We ran DFT (r2SCAN) on NiScAs in F-43m, no. 216 and found that its mean atomic volume is 16.3 Å^3/atom.
We ran WC on AgSiF6 in P-1, triclinic and found that its mean atomic volume is 11.7 Å^3/atom.
When NiIrO<sub>4</sub> in Cmmm, no. 65 is calculated with PBE+U, the mean atomic volume is 10.8 Å^3/atom.
When In4SbAs3 in P-43m is calculated with DFT-PBEsol, the mean atomic volume is 30.5 Å^3/atom.
We ran DFT-PBE on NiPd<sub>2</sub>MoGe<sub>2</sub> in P-4m2, no. 115 and found that its mean atomic volume is 15.1 Å^3/atom.
We ran PBE+D3(BJ) on HgBi2TiO6 in P4mm (at 2 GPa) and found that its mean atomic volume is 14.8 Å^3/atom.
We ran PET-OMat-S (machine-learned potential) on GaMg<sub>14</sub>Ba in Amm2, no. 38 ((010) in-plane biaxial strain of +1%) and found that its mean atomic volume is 25.0 Å^3/atom.
We ran PBE+D3(BJ) on 2H-tin disulfide in P-3m1, no. 164 (-3% uniaxial deformation along [11-20]) and found that its mean atomic volume is 22.2 Å^3/atom.
Experimentally, SnO (P4/nmm) has a volume of 17.46 Å³/atom (diffraction). When SnO (tin monoxide) in Pmn2<sub>1</sub>, no. 31 is calculated with optB88-vdW, the mean atomic volume is 20.3 Å^3/atom.
When TlPbClI2 in P4/mmm (at 1.5 GPa) is calculated with DFT-PBEsol, the mean atomic volume is 39.9 Å^3/atom.
When ScB<sub>5</sub>N<sub>6</sub> in P-6m2, no. 187 is calculated with PBE+D3(BJ), the mean atomic volume is 10.5 Å^3/atom.
Measurements on unstrained MgTi2O5 (Cmcm) find a volume of 11.37 Å³/atom (diffraction). When karrooite (magnesium dititanate) in Cmcm, no. 63 ((001) in-plane biaxial strain of -2%) is calculated with GFN1-xTB (tight binding), the mean atomic volume is 9.7 Å^3/atom.
When Ni<sub>3</sub>PtSi<sub>4</sub> in Pm, no. 6 (at 5 GPa) is calculated with PET-OMat-S (machine-learned potential), the mean atomic volume is 12.6 Å^3/atom.
We ran DFT-PBEsol on PbBaH<sub>6</sub> in R-3m, no. 166 (at 16 GPa) and found that its mean atomic volume is 10.0 Å^3/atom.
We ran SevenNet-l3i5 (machine-learned potential) on GaAlP2 in Cm (+1.2% uniaxial strain along [010]) and found that its mean atomic volume is 21.0 Å^3/atom.
We ran DFT-PBEsol on Ge<sub>3</sub>Si<sub>2</sub>C in Cm, no. 8 and found that its mean atomic volume is 19.0 Å^3/atom.